Experimentally, unstrained MgTe (F-43m) has a band gap of 3.5 eV (quoted in the Experimental column of Table 1).
Q: What does RS-DDH give for MgTe (P4_2/mnm) (-0.5% uniaxial strain along [100])?
A: The calculated lowest direct band-gap energy E_dir is 3.578 eV and the median photon energy of the optical transitions is 6.175 eV.

Task: estimate the r²SCAN result for YSc2AlN4 (C2/m) (+2% biaxial strain in the (010) plane).
Answer: longest Sc–neighbour distance in the first coordination sphere 2.426 angstrom and strain perpendicular to the (010) plane -0.890 %

Task: estimate the PET-OMat-S (machine-learned potential) result for inverse Heusler Fe2CoGe (-1% uniaxial strain along [001]).
Answer: strain energy 0.500 meV/atom and longitudinal stress in uniaxial tension (+) or compression (−) -1.387 GPa

Q: What does r²SCAN give for Sr3CaO12 (C2)?
A: The a is 13.36 angstrom, the unit-cell edge length b is 5.923 angstrom, the cell parameter along the c axis is 6.317 angstrom, the theoretical density is 3.723 g/cc, the mean nearest-neighbor separation is 1.713 angstrom and the β (conventional cell) is 117.9 degrees.

Task: estimate the PBE0 result for C2H6Se6 (P21/c).
Answer: calculated lowest direct band-gap energy E_dir 1.708 eV

Task: estimate the r²SCAN result for CoAg3Au2Sn8 (Pm).
Answer: atomic volume 22.8 Å^3/atom

Q: What does BEEF-vdW give for LaCoInGaBi (P-1) (P-1 order) (remark: doubtful: it includes the strain energy of another functional's geometry)?
A: The E − E(Pmmm ordering) is 69.45 meV/atom.

Experimentally, CO2 (Pa-3) has a volume of 14.82 Å³/atom (150 K, diffraction).
Q: What does HSE06+D3 give for CO2 (Pa-3) (remark: doubtful: two programs disagree under rVV10)?
A: The atomic volume is 15.3 Å^3/atom.

Q: What does SevenNet-l3i5 (machine-learned potential) give for RuPd3Ge4 (Pm)?
A: The GH is 27.56 GPa, the polycrystalline Young's modulus (Hill) is 76.70 GPa, the polycrystalline Poisson's ratio ν (Hill average) is 0.392, the isotropic aggregate VP is 4.125 km s⁻¹, the transverse elastic wave velocity in the polycrystal is 1.742 km s⁻¹ and the Debye temperature from elastic constants is 231.5 K.

Task: estimate the PET-OMAD-S (machine-learned potential) result for NaCl-type LuBi.
Answer: atomic volume 29.8 Å^3/atom

Task: estimate the PET-OMat-S (machine-learned potential) result for InGaS3 (P6_1) (-3% uniaxial strain along [0001]).
Answer: strain energy 3.068 meV/atom and longitudinal stress in uniaxial tension (+) or compression (−) -1.311 GPa

Q: What does PBEsol give for Rb2SCl4Br2 (I4/mmm)?
A: The conduction-band effective mass is 0.44 m₀.

As measured, IrO2 (P42/mnm) has a volume of 10.68 Å³/atom (diffraction).
Q: What does rev-vdW-DF2 give for IrO2 (R-3m)?
A: The atomic volume is 12.0 Å^3/atom.

Task: estimate the PBEsol result for AuBSe2 (I-42d).
Answer: median photon energy of the optical transitions 3.501 eV

Q: What does MN15-L give for PbBi2Ta2O9 (I4/mmm)?
A: The energy at which optical absorption first reaches 10 per micrometre is 4.248 eV, the reflectivity at 589 nm is 18.13 %, the n(589 nm) is 2.483, the extinction coefficient at 589 nm is 0.000, the n(193 nm) is 2.509 and the extinction coefficient at 193 nm is 1.829.

Task: estimate the r2SCAN+D3(BJ) result for VReSe3Te (Pm).
Answer: ⟨dNN⟩ (Re site, 6-fold coordination) 2.591 angstrom